Simulation summary

HgFe12O13Cl12 [No. 6]; r2SCAN+U+rVV10; volume: 21.6 Å³ per atom
Ba2YInSe5 [No. 36]; r2SCAN+rVV10; volume: 29.8 Å³ per atom; vs measured: volume 29.37 Å³/atom (153 K, diffraction)
Tl2Cu9Se6 [P21/m]; r2SCAN; volume: 19.8 Å³ per atom
SrInGeH [No. 156]; r2SCAN+rVV10; volume: 21.6 Å³ per atom
TiRu2Si2 [I4/mmm]; r2SCAN; volume: 13.8 Å³ per atom
KTl2InCl4 [Imm2]; r2SCAN+rVV10; volume: 27.3 Å³ per atom
RbLaO2 [No. 166]; r2SCAN+rVV10; volume: 19.5 Å³ per atom; vs measured: volume 19.82 Å³/atom (diffraction)
Ca3YNi6 [No. 38]; r2SCAN; volume: 18.9 Å³ per atom
rutile RhO2; r2SCAN; volume: 10.4 Å³ per atom
Rb2Si3B2O10 [No. 24]; r2SCAN; volume: 13.1 Å³ per atom
LaScSi [No. 139]; r2SCAN; volume: 25.7 Å³ per atom
Al2TeSe2 [No. 44]; HSE06+D3; volume: 25.6 Å³ per atom
AgMg2InTe4 [No. 121]; r2SCAN; volume: 34.0 Å³ per atom
PbI2 [No. 225]; r2SCAN+rVV10; volume: 40.5 Å³ per atom; vs measured: PbI2 (R-3m): volume 41.84 Å³/atom (diffraction)
LuGe [No. 63]; PBE; volume: 21.4 Å³ per atom
LaMgSi [No. 139]; r2SCAN; volume: 24.9 Å³ per atom